Mo2SeTe3 (space group P21/m) was studied in LDA, where its density of states N(E) averaged over approximately EF ± 0.4 eV equals 0.365 states/eV per atom.
Within PBE, Cr₅Te₈ (space group P3̄m1, no. 164) (-2% biaxial strain in the (0001) plane) is found to have a unit cell dimension a of 7.734 Å, a c-axis length of 6.321 Å, a ρ of 6.495 g/cc, a ⟨dNN⟩ of 2.722 Å, a shortest Cr–neighbor distance in the first coordination shell of 2.707 Å and a first-shell Cr bond distance (max.) of 3.161 Å.
Within PBE, Ta7Fe6B2C6 (space group P6/m) is found to have a unit cell dimension a of 9.465 Å and a c-axis length of 3.024 Å.
Within SevenNet-l3i5 (machine-learned potential), In₂GaAlS₆ (space group R3, no. 146) is found to have a Hill-averaged shear modulus GH of 24.83 GPa, a Hill-averaged Young's modulus of 67.60 GPa, an elastic stiffness constant C11 of 130.1 GPa, an elastic stiffness constant C12 of 72.64 GPa, an elastic stiffness constant C13 of 49.66 GPa and an elastic stiffness constant C33 of 128.0 GPa.
CdMnTe₂ (space group Cm, no. 8) (-1.5% biaxial strain in the (001) plane) was studied in mBJ, where its net magnetic moment μ equals 0.00 μB per atom.
InGaSe₂ (space group P6̄m2, no. 187) (-1.6% biaxial strain in the (0001) plane) was studied in HSE06@PBE, where its calculated band-gap energy equals 1.59 eV.
cubic BaTiO₃ (space group Pm3̄m, no. 221) was studied in PET-OMat-S+D3(BJ) (machine-learned potential), where its minimum optical phonon frequency ω_min at the Γ point (imaginary modes negative) equals -219.2 cm^-1.
Within GFN1-xTB (tight binding), Ge₃Sn (space group P4̄m2, no. 115) (+2.4% uniaxial strain along [110], other dimensions held) is found to have an energy difference ΔE with respect to the unstrained lattice of 4.580 meV/atom and a σ_uniaxial (tensile > 0) of 2.296 GPa.
A sheet of HfTaSe₂Te₂ (+1% uniaxial strain along a shortest lattice vector) was studied in PBEsol (remark: doubtful), where its vacuum work function equals 4.41 eV.
B1 ScAs was studied in PBE, where its volume per atom equals 20.7 Å³/atom. In experiments on ScAs (Fm-3m), the volume is 20.39 Å³/atom (diffraction).
SnGeTi₂O₈ (space group Pmmm, no. 47) (+1.6% uniaxial strain along [001]) was studied in rigid-ion Morse (force field), where its volume per atom equals 10.7 Å³/atom.
rock-salt SnTe (space group Fm-3m) was studied in SevenNet-l3i5 (machine-learned potential) (remark: doubtful: it includes the strain energy of another functional's geometry), where its ΔEf equals -0.29 eV/atom. As measured, it has a formation enthalpy of -60.67 kJ/mol.
RuNiAl₂ (space group I4/mmm, no. 139) was studied in vdW-DF-cx, where its density of states N(E) averaged over approximately EF ± 0.4 eV equals 0.363 states/eV per atom and its total-energy difference E − E(ordered Cmmm) equals 24.58 meV/atom.
Within LDA, Pd₅AgSn₂ (space group Pmm2, no. 25) (at 2.5 GPa) is found to have a calculated band-gap energy of 0.00 eV.
Within PBE, SnSiO₄ (space group Pmn2₁, no. 31) is found to have an electron effective mass m* of 0.28 m₀.
Within r2SCAN, W₂Se₃S (space group Pm, no. 6) is found to have a calculated band-gap energy of 1.10 eV.